DFT results

| compound | symmetry | system | method | result | observed |
|---|---|---|---|---|---|
| γ-TiCu | P4/nmm | +3% biaxial strain in the (110) plane | r2SCAN | cell parameter a 3.115 angstrom; c 6.038 angstrom; theoretical density 6.323 g/cm3; mean nearest-neighbor separation 2.560 angstrom; d_min(Cu–first shell) 2.511 angstrom; longest Cu bond length in the first coordination shell 2.792 angstrom | unstrained TiCu (amorphous): density = 6.25 g/cm³; unstrained TiCu (γ, B11, P4/nmm): a = 3.12, c = 5.9 Å |
| zinc-blende GaSb | F-43m | at 4.5 GPa | r2SCAN | cell parameter a 5.990 angstrom; theoretical density 5.918 g/cm3; mean nearest-neighbor separation 2.594 angstrom; d_min(Ga–first shell) 2.594 angstrom; longest Ga bond length in the first coordination shell 2.594 angstrom; volume strain ε_V -6.851 % | GaSb (F-43m) at ambient pressure: density = 5.6137 g/cm³ (single crystal, 298 K); GaSb (zincblende, F-43m) at ambient pressure: a = 6.096 Å (298 K) |
| Cr3Ge | Pm-3n | -3% biaxial strain in the (111) plane | r2SCAN | cell parameter a 4.493 angstrom; theoretical density 8.387 g/cm3; mean nearest-neighbor separation 2.305 angstrom; d_min(Cr–first shell) 2.247 angstrom; longest Cr bond length in the first coordination shell 2.840 angstrom; out-of-plane strain normal to (111) 2.368 % | unstrained Cr3Ge (A15, Pm-3n): a = 4.625 Å; unstrained Cr3Ge (cubic, Pm-3n): density = 7.28 g/cm³ |
| Ag2CdSnS4 | Pm | +4.5% axial strain in the [100] direction | r2SCAN | cell parameter a 7.084 angstrom; b lattice parameter 3.982 angstrom; c 7.114 angstrom; theoretical density 4.759 g/cm3; mean nearest-neighbor separation 2.452 angstrom; d_min(S–first shell) 2.389 angstrom | unstrained Ag2CdSnS4 (orthorhombic, Cmc21): density = 4.9521 g/cm³ (X-ray density) |
| Sc2S | P6_3mc | - | r2SCAN | cell parameter a 3.539 angstrom; c 11.45 angstrom; theoretical density 3.262 g/cm3; mean nearest-neighbor separation 2.551 angstrom | - |
| rock-salt InAs | - | - | r2SCAN | cell parameter a 5.683 angstrom; theoretical density 6.866 g/cm3; mean nearest-neighbor separation 2.842 angstrom; d_min(As–first shell) 2.842 angstrom; longest As bond length in the first coordination shell 2.842 angstrom | InAs (cubic, F-43m): density = 5.667 g/cm³ (300 K) |
| Zr3S4Te2 | P3m1 | (0001) plane strained biaxially by -2% | r2SCAN+D3(BJ) | cell parameter a 3.687 angstrom; c 18.77 angstrom; theoretical density 4.936 g/cm3; mean nearest-neighbor separation 2.622 angstrom; d_min(Te–first shell) 2.891 angstrom; longest Te bond length in the first coordination shell 2.893 angstrom | - |
| NaAg4Br5 | I4/mmm | - | HSE06 | cell parameter a 4.143 angstrom; c 29.25 angstrom; theoretical density 5.649 g/cm3; mean nearest-neighbor separation 2.905 angstrom; d_min(Ag–first shell) 2.890 angstrom; longest Ag bond length in the first coordination shell 2.937 angstrom | - |
| ScInN2 | I41/amd | at 7.5 GPa | r2SCAN | cell parameter a 4.549 angstrom; c 9.038 angstrom; theoretical density 6.670 g/cm3; mean nearest-neighbor separation 2.224 angstrom; d_min(In–first shell) 2.275 angstrom; longest In bond length in the first coordination shell 2.312 angstrom | - |
| Ba2V3O9 | P21 | +0.75% uniaxial strain along [001] | r2SCAN | cell parameter a 8.367 angstrom; b lattice parameter 5.864 angstrom; c 9.423 angstrom; theoretical density 4.521 g/cm3; mean nearest-neighbor separation 1.836 angstrom; d_min(V–first shell) 1.650 angstrom | Ba2V3O9 (P21): a = 8.117, b = 5.97, c = 9.29 Å (single crystal, single-crystal diffraction, on the paper's own axes) |
| Li2CdSnBr6 | R3 | - | HSE06 | cell parameter a 7.068 angstrom; c 19.36 angstrom; theoretical density 4.309 g/cm3; mean nearest-neighbor separation 2.739 angstrom; d_min(Cd–first shell) 2.765 angstrom; longest Cd bond length in the first coordination shell 2.840 angstrom | - |
| LaScPt2Zn | I-4m2 | - | r2SCAN | cell parameter a 4.092 angstrom; c 12.44 angstrom; theoretical density 10.19 g/cm3; mean nearest-neighbor separation 2.786 angstrom; d_min(Zn–first shell) 2.682 angstrom; longest Zn bond length in the first coordination shell 2.894 angstrom | - |
| ordered LiCl0.5I0.5 | I-42d | (001) plane strained biaxially by -1.5% | r2SCAN | cell parameter a 5.852 angstrom; c 12.09 angstrom; theoretical density 2.828 g/cm3; mean nearest-neighbor separation 2.484 angstrom; d_min(Li–first shell) 2.393 angstrom; longest Li bond length in the first coordination shell 2.393 angstrom | - |
| K2NiF4-type Ca2SiO4 | I4/mmm | - | r2SCAN | cell parameter a 3.566 angstrom; c 11.64 angstrom; theoretical density 3.864 g/cm3; mean nearest-neighbor separation 1.941 angstrom; d_min(Si–first shell) 1.783 angstrom; longest Si bond length in the first coordination shell 1.808 angstrom | a = 3.564, c = 11.66 Å (powder); Ca2SiO4 (β, P21/c): density = 3.28 g/cm³ (293 K) |
| Mg2STe | I-42d | at 3 GPa | r2SCAN | cell parameter a 5.954 angstrom; c 11.77 angstrom; theoretical density 3.314 g/cm3; mean nearest-neighbor separation 2.501 angstrom; d_min(Te–first shell) 2.730 angstrom; longest Te bond length in the first coordination shell 2.730 angstrom | - |
| BaMg2O3 | Immm | (100) plane strained biaxially by -0.8% | r2SCAN | cell parameter a 3.625 angstrom; b lattice parameter 4.131 angstrom; c 10.47 angstrom; theoretical density 4.954 g/cm3; mean nearest-neighbor separation 2.142 angstrom; d_min(Ba–first shell) 2.748 angstrom | - |
| InGeS3 | C2/m | -2% biaxial strain in the (001) plane | r2SCAN+D3(BJ) | cell parameter a 12.09 angstrom; b lattice parameter 3.555 angstrom; theoretical density 4.222 g/cm3; mean nearest-neighbor separation 2.301 angstrom; longest S bond length in the first coordination shell 2.250 angstrom | - |
| Li2PtO3 | C2/m | +0.75% axial strain in the [100] direction | r2SCAN | cell parameter a 5.234 angstrom; b lattice parameter 8.961 angstrom; c 5.072 angstrom; theoretical density 7.649 g/cm3; mean nearest-neighbor separation 2.055 angstrom; d_min(Pt–first shell) 2.027 angstrom | Li2PtO3 (C2/m): a = 5.184 Å (on the paper's own axes) |
| AuAsO2 | P2_1/m | (001) plane strained biaxially by +0.8% | PBEsol | cell parameter a 6.167 angstrom; b lattice parameter 3.085 angstrom; c 6.628 angstrom; theoretical density 8.659 g/cm3; mean nearest-neighbor separation 1.920 angstrom; d_min(Au–first shell) 2.043 angstrom | - |
| chalcopyrite Ga0.5Al0.5P | - | (001) plane strained biaxially by +3% | r2SCAN | cell parameter a 5.625 angstrom; c 10.62 angstrom; theoretical density 3.137 g/cm3; mean nearest-neighbor separation 2.391 angstrom; d_min(Al–first shell) 2.391 angstrom; longest Al bond length in the first coordination shell 2.391 angstrom | - |
| Ir2ZnGa | P4/mmm | - | r2SCAN | cell parameter a 3.008 angstrom; c 6.023 angstrom; theoretical density 15.83 g/cm3; mean nearest-neighbor separation 2.599 angstrom | - |
| Hf4AuSnN2 | P-6m2 | - | r2SCAN | cell parameter a 3.258 angstrom; c 14.12 angstrom; theoretical density 13.54 g/cm3; mean nearest-neighbor separation 2.427 angstrom | - |
| ScPtBi | F-43m | - | r2SCAN | cell parameter a 6.493 angstrom; theoretical density 10.89 g/cm3; mean nearest-neighbor separation 2.812 angstrom | - |
| Li4AgBr5 | R3m | - | r2SCAN | cell parameter a 4.181 angstrom; c 51.69 angstrom; theoretical density 3.407 g/cm3; mean nearest-neighbor separation 2.542 angstrom | - |